DFT results

When sodium-site calcium (Ca_Na) in NaH₃PNO₃ in P6₃, no. 173 (1 in every 6 substituted) is calculated with HSE06, the theoretical widest gap near the Fermi level is 6.590 eV and the theoretical gap between filled and empty levels is 0.000 eV.
When Sc substituting for Hf in vacancy-ordered double perovskite Rb2HfCl6 in Fm-3m (1 in 4) is calculated with HSE06, the theoretical widest gap near the Fermi level is 5.202 eV, the theoretical gap between filled and empty levels is 0.000 eV and the largest spin moment on one atom is 0.117 μB.
When oxygen-site phosphorus (P_O) in TaBiBa₂O₆ in R3̄, no. 148 (1 in every 24 substituted) is calculated with PBEsol, the theoretical widest gap near the Fermi level is 1.452 eV and the theoretical gap between filled and empty levels is 0.000 eV. When TaBiBa2O6 (R-3) is measured, the band gap is 3.2 eV (film, 40 nm, optical absorption).
We ran LDA on orthorhombic CdP₂ and found that its theoretical widest gap near the Fermi level is 1.320 eV and its theoretical gap between filled and empty levels is 1.320 eV. In the lab, CdP2 (P43212) shows a band gap of 2.06 eV (single crystal, 300 K).